Computed values

| Crystal | Space group | Method | Result | measured |
|---|---|---|---|---|
| W3Se5S5 | #1 | r2SCAN+rVV10 | incompressibility 36 GPa | - |
| FeNbO2F4 | #14 | r2SCAN+U+rVV10 | magnetic moment per atom 0.00 μB per atom | - |
| LiCaCu3Ru3O12 | #148 | r2SCAN+U | density ρ 5.96 g/cm3; signed distance to the hull of all other phases (positive above) 27 meV atom⁻¹ | - |
| LiBiO2 | #129 | DFT (r2SCAN) | heat of formation -1.33 eV per atom | - |
| Ti8C | #225 | DFT (r2SCAN) | volume per atom 16.1 A^3/atom | - |
| Cu2GaGe | #4 | DFT (r2SCAN) | magnetic moment per atom 0.00 μB per atom | - |
| ZnRuF7 | P-3 | r2SCAN+rVV10 | heat of formation -2.19 eV per atom | - |
| Ni2Si3O6(CO3)2 | #12 | hybrid DFT (HSE06) | HSE06-calculated average altermagnetic (AM) splitting of opposite-spin bands 0.070 eV | - |
| Sc4Ni2In3Si | #189 | DFT (r2SCAN) | density ρ 5.87 g/cm3; signed distance to the hull of all other phases (positive above) 121 meV atom⁻¹; cohesion energy 4.28 eV per atom; DOS(EF) 0.61 per eV per atom | - |
| low-temperature orthorhombic lanthanum cuprate | - | r2SCAN+U | rigidity modulus 65 GPa; modulus of elasticity 169 GPa | shear modulus = 62.92 GPa (ceramic, corrected to zero porosity), Young's modulus = 161.1 GPa (ceramic, corrected to zero porosity) |
| CuAlO2 | Pna21 | DFT (r2SCAN) | heat of formation -2.09 eV per atom | - |
| strontium scandate | #62 | DFT (r2SCAN) | computed Eg (direct) 4.01 eV | - |
| Sc3N | #148 | DFT (r2SCAN) | heat of formation -1.03 eV per atom | - |
| gamma-cuprous chloride | - | DFT (r2SCAN) | incompressibility 57 GPa | bulk modulus = 38.1 GPa (powder, high-pressure neutron diffraction) |
| AlNbN2 | #194 | hybrid DFT (HSE06) | computed Eg 1.47 eV | - |
| Fe7O8(OH)4 | Cm | r2SCAN+U+rVV10 | density ρ 4.05 g/cm3 | - |